low-temperature orthorhombic NiLa₂O₄ | DFT (PBE) (remark: not the ground state) | density of states within about 0.4 eV of the Fermi energy: 0.256 states/eV per atom | near-E_F spin polarization: -47.26 % | maximum spin magnetic moment on a single atom: 1.022 Bohr magnetons; vs measured: ordered moment 1.7 μB (for Ni, roughly, by neutron diffraction)
monoclinic intermetallic CoPtAl₂ (space group P2/m), sheared by +2.25% between the [100] and [010] axes | DFT (PBEsol) | density of states within about 0.4 eV of the Fermi energy: 0.429 states/eV per atom | E_strained − E_unstrained: 2.369 meV per atom | shear stress σ_s: 2.608 GPa
tetragonal intermetallic TlGaBi₂ (space group P4̄m2) | DFT-LDA (remark: doubtful) | density of states within about 0.2 eV of the Fermi energy: 0.303 states/eV per atom
BPO4 (space group I222) | PBE+D3(BJ) | lattice parameter along the a axis: 4.227 Å | b lattice parameter: 4.537 Å | lattice parameter c: 7.316 Å | density: 2.504 g/cm³ | mean nearest-neighbour distance: 1.518 Å | shortest bond length from B to its first coordination sphere: 1.508 Å; vs measured: BPO4 (high-cristobalite type, I-4): density 2.802 g/cm³ (X-ray density)
tetragonal intermetallic Fe₃Co₂Mn (space group P4/mmm) | DFT (PBEsol) | density: 8.564 g/cm³ | mean nearest-neighbour distance: 2.422 Å | lattice parameter along the a axis: 2.790 Å | lattice parameter c: 8.477 Å | mean distance between the manganese site and the 14 closest atoms: 2.583 Å
cubic intermetallic Li₂PdAl (space group F4̄3m) | DFT (r2SCAN) | density of states within about 0.2 eV of the Fermi energy: 0.350 states/eV per atom | mean carrier speed at the Fermi energy: 9.022 10⁵ m/s
rock-salt RbBr (space group Fm-3m), -1% uniaxial strain along [001] | DFT (PBEsol) | electron effective mass m*: 0.37 m_0
SrTiO3 (space group R3m), +2.25% biaxial strain in the (11-20) plane | DFT (PBE) | V/N: 12.8 Å3/atom; vs measured: unstrained SrTiO3 (Pm-3m): volume 11.91 Å³/atom (diffraction)
orthorhombic cadmium manganese hafnium oxide (CdMnHf₂O₆) (space group Pmc2₁) | DFT (r2SCAN) | maximum spin magnetic moment on a single atom: 4.540 Bohr magnetons
tetragonal LiFeAs (lithium iron arsenide) (space group P4/nmm) | LAK | net spin moment: 0.92 μB per atom
GeSi3O8 (space group C2), at 9 GPa | DFT (PBEsol) | directional harmonic mean hole mass ⟨1/m_h*⟩⁻¹: 1.691 m_0
monoclinic Ta₂PSbS₂ (space group Cm) | PET-OMAD-S (machine-learned potential) | bulk modulus B_0: 90 GPa